Simulation summary

[r2SCAN-L] Ag4CdHgSn2S4Se4 (P1, No. 1): computed E_g^dir = 0.155 eV
[HSE06] Pb2ZrTiN4 (P4mm, No. 99): computed E_g^dir = 1.168 eV
[HSE12] post-perovskite CaPtO3, sheared by +2.25% between the [100] and [010] axes: computed E_g^dir = 3.675 eV
[HSE06+D3] C10H6Se2 (P-1, No. 2), biaxial ε_∥ = -1%, (001) plane: computed E_g^dir = 3.188 eV
[SCAN0] Pb3Zn3S2Se4 (P3m1, No. 156), at the lattice parameters of Hg3Zn3S2Se4: computed E_g^dir = 2.244 eV
[HSE06] C5Cl3MnO5Sn (P21/c, No. 14), biaxial ε_∥ = -2%, (001) plane: computed E_g^dir = 4.698 eV
[LDA] In2GaN3 (Immm, No. 71): computed E_g^dir = 0.172 eV
[DD-RSH-CAM+SOC] germania (C2/m, No. 12), +1% uniaxial deformation along [001]: computed E_g^dir = 9.422 eV; vs expt.: unstrained GeO2 (rutile, P42/mnm): band gap 4.68 eV
[RS-DDH] post-aragonite strontium carbonate: computed E_g^dir = 8.156 eV
[HSE12] alpha-germanium monotelluride (R3m, No. 160), sheared by +4.5% between the [1-100] and [11-20] axes: computed E_g^dir = 1.073 eV
[HSE06] LiNbRhGa (F-43m, No. 216): computed E_g^dir = 1.520 eV, arithmetic mean of the Voigt and Reuss shear moduli = 88.51 GPa, Young's modulus (Voigt–Reuss–Hill average) = 226.5 GPa, second-order elastic constant C11 = 240.6 GPa, second-order elastic constant C12 = 136.2 GPa, second-order elastic constant C44 = 126.1 GPa
[SG4] Cd3Zn2Te4Se (Cm), at 6 GPa: computed E_g^dir = 0.877 eV
[HSE06] 9R-zinc sulphide (R3m, No. 160): computed E_g^dir = 3.326 eV, hole effective mass (harmonic mean over directions) = 0.434 m₀, arithmetic mean of the Voigt and Reuss shear moduli = 34.27 GPa, Young's modulus (Voigt–Reuss–Hill average) = 89.19 GPa, second-order elastic constant C11 = 124.0 GPa, second-order elastic constant C12 = 55.77 GPa; vs expt.: ZnS (phase not stated): hole mass 0.58 m_e, Young's modulus 75 GPa (CVD material); ZnS (sphalerite, F-43m): shear modulus 31.5 GPa (298 K); ZnS (zinc blende, F-43m): band gap 3.7 eV
[HSE06+D3(BJ)] IrSeBr (Pmmn, No. 59), at the lattice parameters of IrSBr: computed E_g^dir = 0.880 eV
[r2SCAN+D3(BJ)] C4H5IN2O (P-1, No. 2), P = 2 GPa: computed E_g^dir = 3.832 eV
[DD-RSH-CAM] spinel silicon nitride, ε_biax = +3% in the (111) plane, all other strains zero: computed E_g^dir = 4.688 eV, median of the optical transition energies = 11.85 eV; vs expt.: unstrained Si3N4 (cubic spinel, Fd-3m): band gap 4.8 eV (powder, soft X-ray absorption and emission spectroscopy)
[mBJ] Ca2Ta2O7 (Fd-3m), -1% biaxial strain in the (001) plane: computed E_g^dir = 3.217 eV
[LDA] Sr2LaInTe4 (P2/m): computed E_g^dir = 0.714 eV
[HSE06+D3(BJ)] NbOBrI2 (C2/m), +0.5% biaxial strain in the (010) plane: computed E_g^dir = 1.448 eV
[HSE06] Ag4SiGeS6 (Cm, No. 8), P = 8 GPa: computed E_g^dir = 1.971 eV
[PBEsol] Lu2Si2O7 (Fd-3m): computed E_g^dir = 5.197 eV; vs expt.: Lu2Si2O7 (C2/m): optical gap 7.15 eV (10 K, exciton peak in synchrotron VUV luminescence excitation)
[HSE06+D3(BJ)] C6H18N8O6Te2 (P-1, No. 2): computed E_g^dir = 3.168 eV
[SCAN0] SbSe2 (C2/m), started as C2: computed E_g^dir = 2.031 eV
[LMBJ] Cs5AgAs2 (R-3m): computed E_g^dir = 1.804 eV
[HSE12] Mo3Se2Te4 (P-6m2, No. 187): computed E_g^dir = 0.765 eV
[SOGGA11] SNF (P-421c, No. 114): computed E_g^dir = 3.736 eV
[TASK] Cd2Pb3S3Se2 (Imm2): computed E_g^dir = 2.219 eV
[PBEsol] CaInAlSe4 (I-4) (remark: doubtful: it relaxed to a cell whose proportions differ from the given one's by over 8%): computed E_g^dir = 2.398 eV
[DSH] Mg2TaN3 (Cmce, No. 64): computed E_g^dir = 2.943 eV
[rVV10] C7H7ClO4 (P-1, No. 2), P = 1 GPa: computed E_g^dir = 2.654 eV
[HSE06] hexagonal lanthana, sheared by +4.5% between the [1-100] and [0001] axes: computed E_g^dir = 5.397 eV, strain energy per atom = 6.660 meV per atom, shearing stress = 2.904 GPa; vs expt.: La2O3 (C-form, Ia-3): optical gap 5.6 eV (film, onset of strong absorption, UV absorption edge)
[rMS-RPBEl] InSb3S3Te3 (Pm, No. 6), at the lattice parameters of BiSb3S3Te3: computed E_g^dir = 0.579 eV